Ru<sub>3</sub>Sm in Pm-3m; DFT-PBE; B<sub>0</sub> 167 GPa
V<sub>2</sub>Li<sub>3</sub>B<sub>6</sub> in P-6m2; DFT (r2SCAN); cell volume per atom 10.3 Å³/atom
K2LiNi3O8 in R-3m; r2SCAN+U; cell volume per atom 12.2 Å³/atom
MnSr<sub>3</sub>N<sub>3</sub>H in P6<sub>3</sub>/m, double counting: fixed, kelvin: 600; PBEsol+DMFT at 600 K with a fixed double counting; spectral weight on magnetic ions normalised to the total at the poorer edge of the DMFT energy gap, assigned 0 if there is no gap or a broad band sets it 0.0 %
RhMgSi in P4/nmm; DFT (r2SCAN); ρ 5.28 g cm⁻³; energy relative to competing phases 79 meV/atom; cohesive energy (E<sub>coh</sub>) 4.61 eV per atom; electronic density of states at the Fermi level N(E<sub>F</sub>) 0.41 per eV per atom
Sn<sub>3</sub>CdCa<sub>5</sub> in P6<sub>3</sub>/mcm; DFT (r2SCAN); cell volume per atom 29.3 Å³/atom
delta-gallium selenide; HSE06+D3; calculated bandgap 1.63 eV; vs lab value: GaSe (P63mc): band gap = 2.3 eV (film, 3 layers, 77 K, scanning tunnelling spectroscopy)
ZnSr<sub>2</sub>Sb<sub>2</sub> in Pmma; r2SCAN+rVV10; cell volume per atom 31.6 Å³/atom
Mg2ZrC2 in P-3m1; DFT (r2SCAN); total magnetic moment per atom 0.00 Bohr magnetons per atom
AlRbS<sub>2</sub> in C2/c; DFT-PBE; formation energy from the elements -1.32 eV per atom
orthorhombic perovskite sodium antimonate; DFT (r2SCAN); calculated smallest valence-to-conduction band separation at the same k-point 2.12 eV; vs lab value: NaSbO3 (ilmenite, R-3): band gap = 3.6 eV
AcTh2PS4 in Pna21; r2SCAN+rVV10; formation energy from the elements -2.22 eV per atom